Computed values

Task: estimate the hybrid DFT (HSE06) result for Heusler InPd2Mn (pressurized to 2.5 GPa).
Answer: DOS near EF (about ±0.2 eV) 0.335 states/eV per atom, spin polarization ratio near the Fermi energy -12.81 % and largest on-site spin moment 4.508 μB
As measured, InPd2Mn (Fm-3m) at ambient pressure has an ordered moment of 4.3 μB (powder, for Mn, neutron diffraction).

Task: estimate the hybrid DFT (HSE06) result for Al2B3P4N [R3m].
Answer: DOS near EF (about ±0.2 eV) 0.031 states/eV per atom

Task: estimate the HSEsol+SOC result for AlNi2Y [P4/mmm] (at the lattice parameters of ScNi2Al).
Answer: DOS near EF (about ±0.2 eV) 0.391 states/eV per atom and Fermi-surface average of vF 6.553 10⁵ m/s

Task: estimate the r²SCAN+SOC result for Pd3Sn [Pmmn] (on the lattice of Cu3Sn).
Answer: DOS near EF (about ±0.2 eV) 0.309 states/eV per atom

Task: estimate the LAK result for L12 TiPt3 (remark: doubtful).
Answer: DOS near EF (about ±0.2 eV) 0.373 states/eV per atom

Q: What does r²SCAN+D4 give for ZnIn2Ba3 [P4/mmm] (remark: doubtful)?
A: The DOS near EF (about ±0.2 eV) is 0.823 states/eV per atom.

Task: estimate the SOGGA result for TaHfN [Pmn21] (at the lattice parameters of HfZrN).
Answer: DOS near EF (about ±0.2 eV) 0.476 states/eV per atom

Q: What does r²SCAN+rVV10 give for Au7V [Fm-3m]?
A: The DOS near EF (about ±0.2 eV) is 0.492 states/eV per atom, the spin polarization ratio near the Fermi energy is 27.57 % and the largest on-site spin moment is 2.816 μB.

Q: What does TM give for In2AlMg [I-4m2] (under biaxial strain of -3% in the (001) plane)?
A: The DOS near EF (about ±0.2 eV) is 0.393 states/eV per atom, the Fermi-surface average of vF is 13.10 10⁵ m/s and the half-trace of the in-plane stress tensor (compression negative) is -1.471 GPa.

Task: estimate the WC+SOC result for Bi2Pt [Fm-3m].
Answer: DOS near EF (about ±0.2 eV) 0.386 states/eV per atom

Q: What does hybrid DFT (HSE06) give for InLa2Si [P4/mmm]?
A: The DOS near EF (about ±0.2 eV) is 0.477 states/eV per atom and the Fermi-surface average of vF is 5.448 10⁵ m/s.

Task: estimate the SCAN+rVV10 result for Pt.
Answer: DOS near EF (about ±0.2 eV) 1.616 states/eV per atom, Fermi-surface average of vF 4.713 10⁵ m/s, directionally averaged bare plasma frequency 9.342 eV and direction-averaged ρλ 3.447 10⁻¹⁶ Ω m²
In the lab, it shows a plasma energy of 5.15 eV (fcc, optical).

Q: What does optB86b-vdW give for Ag7Co [I4/mmm] (remark: not the ground state)?
A: The DOS near EF (about ±0.2 eV) is 0.515 states/eV per atom, the spin polarization ratio near the Fermi energy is -45.00 % and the largest on-site spin moment is 1.731 μB.

Task: estimate the DFT (PBEsol) result for MoW2GeC4 [P3m1] (under biaxial strain of -0.5% in the (11-20) plane).
Answer: DOS near EF (about ±0.2 eV) 0.501 states/eV per atom, ΔE vs. the undeformed cell 0.612 meV per atom and half-trace of the in-plane stress tensor (compression negative) -1.643 GPa

Q: What does hybrid DFT (HSE06) give for AuCuLaGe2 [I-4m2]?
A: The DOS near EF (about ±0.2 eV) is 0.200 states/eV per atom.

Task: estimate the DFT (r2SCAN) result for SrMgSi [P42/mmc].
Answer: DOS near EF (about ±0.2 eV) 0.143 states/eV per atom

Task: estimate the MS-B86bl result for Al3NiTa2 [R-3m].
Answer: DOS near EF (about ±0.2 eV) 0.506 states/eV per atom

Task: estimate the r²SCAN+rVV10 result for Ir2MnTa [I-4m2] (remark: not the ground state).
Answer: DOS near EF (about ±0.2 eV) 0.791 states/eV per atom, Fermi-surface average of vF 2.994 10⁵ m/s, spin polarization ratio near the Fermi energy 24.83 % and largest on-site spin moment 3.505 μB

Task: estimate the hybrid DFT (HSE06) result for Au3Pt [P4/mmm] (at the lattice parameters of NiAu3).
Answer: DOS near EF (about ±0.2 eV) 0.253 states/eV per atom and Fermi-surface average of vF 10.88 10⁵ m/s

Task: estimate the optB88-vdW result for RuZr3 [Immm].
Answer: DOS near EF (about ±0.2 eV) 1.012 states/eV per atom and Fermi-surface average of vF 3.451 10⁵ m/s

Q: What does DFT (PBEsol) give for TiIr2Ga [Fm-3m]?
A: The DOS near EF (about ±0.2 eV) is 1.323 states/eV per atom and the Fermi-surface average of vF is 1.827 10⁵ m/s.

Q: What does LAK give for Y2TiNbGe2 [P-4m2]?
A: The DOS near EF (about ±0.2 eV) is 0.795 states/eV per atom and the largest on-site spin moment is 0.000 μB.

Task: estimate the DFT (PBEsol) result for Mg3Pt2In [P4/mmm].
Answer: DOS near EF (about ±0.2 eV) 0.266 states/eV per atom, Voigt–Reuss–Hill shear modulus 39.01 GPa, VRH-averaged elastic modulus E 100.7 GPa, C11 179.4 GPa, C12 30.75 GPa and C13 50.68 GPa

Task: estimate the optB88-vdW result for Pd3Pt5 [R-3m].
Answer: DOS near EF (about ±0.2 eV) 1.908 states/eV per atom

Task: estimate the BLYP result for Ca2Si3 [Immm].
Answer: DOS near EF (about ±0.2 eV) 0.467 states/eV per atom

Task: estimate the DFT (PBEsol) result for Al2CoRh [Fm-3m].
Answer: DOS near EF (about ±0.2 eV) 0.393 states/eV per atom, Fermi-surface average of vF 3.834 10⁵ m/s, Voigt–Reuss–Hill shear modulus 101.0 GPa, VRH-averaged elastic modulus E 259.9 GPa, C11 296.9 GPa and C12 155.3 GPa

Task: estimate the TPSS result for Li5Pt [P-62m].
Answer: DOS near EF (about ±0.2 eV) 0.287 states/eV per atom

Q: What does WC give for AlCuPdRh [F-43m] (pressurized to 3 GPa)?
A: The DOS near EF (about ±0.2 eV) is 0.274 states/eV per atom and the Fermi-surface average of vF is 6.358 10⁵ m/s.

Task: estimate the DFT (PBEsol) result for Co2LiGe [Fm-3m].
Answer: DOS near EF (about ±0.2 eV) 0.629 states/eV per atom, Fermi-surface average of vF 3.576 10⁵ m/s, directionally averaged bare plasma frequency 5.145 eV and direction-averaged ρλ 9.585 10⁻¹⁶ Ω m²

Task: estimate the HSEsol+SOC result for AlCo2Ge2 [P-3m1] (under biaxial strain of +1% in the (0001) plane).
Answer: DOS near EF (about ±0.2 eV) 0.261 states/eV per atom, ΔE vs. the undeformed cell 2.183 meV per atom and half-trace of the in-plane stress tensor (compression negative) 2.545 GPa

Task: estimate the DFT (LDA) result for Sc6Ga2N [Fm-3m].
Answer: DOS near EF (about ±0.2 eV) 0.844 states/eV per atom

Task: estimate the WC result for CoRhLaCa [Amm2].
Answer: DOS near EF (about ±0.2 eV) 0.828 states/eV per atom, Fermi-surface average of vF 1.996 10⁵ m/s, spin polarization ratio near the Fermi energy -36.00 % and largest on-site spin moment 0.671 μB